Simulation summary

NiCo2SiGe (11-20) (#156), d_slab = 7.6 Å | GGA-PBE | vacuum work function 4.79 eV
hcp silver (10-10) (#194), d_slab = 12.4 Å | r²SCAN | vacuum work function 4.39 eV [expt.: Ag (fcc, Fm-3m): work function = 4.27 eV (He I UPS)]
TiFeSb (110) (#216), d_slab = 8.3 Å | GGA-PBEsol | vacuum work function 4.16 eV
TiB (Pnma), (001) surface, 9.1 Å film | revPBE | vacuum work function 3.17 eV
PdF4 (I41md), (100) surface, 9.9 Å film | GGA-PBE | vacuum work function 8.57 eV
rhombohedral graphite (C) (R-3m), sheet, 4 layers | GGA-PBEsol | vacuum work function 4.37 eV [expt.: C (graphene monolayer, P63/mmc): work function = 4.65 eV (monolayer, ultraviolet photoemission spectroscopy)]
thallium bismuth sulfide (11-20) (#166), d_slab = 6.1 Å | rSCAN | vacuum work function 4.28 eV
Al3Co (111) (#221), d_slab = 6.5 Å | GGA-PBE | vacuum work function 4.36 eV
NbTaC2 (110) (#123), d_slab = 8.9 Å | GGA-PBEsol | vacuum work function 3.60 eV
TiIrSi2 (Pmc21), (010) surface, 9.3 Å film | GGA-PBE | vacuum work function 4.72 eV
TiGeSi (C2/c), (001) surface, 8.6 Å film | GGA-PBE | vacuum work function 3.86 eV
ZrTiSe4 (P2/m), sheet, 2 layers | LDA | vacuum work function 5.52 eV
TaAl, (110) surface slab, approx. thickness: 12 Å, orientation: {100} (parent cubic basis), substitution: In for outermost Al | GGA-PBE | vacuum work function 4.02 eV
GaAlSb2 (010) (#8), d_slab = 8.2 Å | GGA-PBE | vacuum work function 4.39 eV
GeBiSbSe4, P substitutional on Se (PSe) (next to 3 Bi and 3 Sb) in a sheet, on 1 of 16 sublattice sites | GGA-PBE (remark: doubtful) | vacuum work function 5.44 eV
Fe3MnPtNi (110) (#99), d_slab = 5.4 Å | GGA-PBEsol | vacuum work function 4.78 eV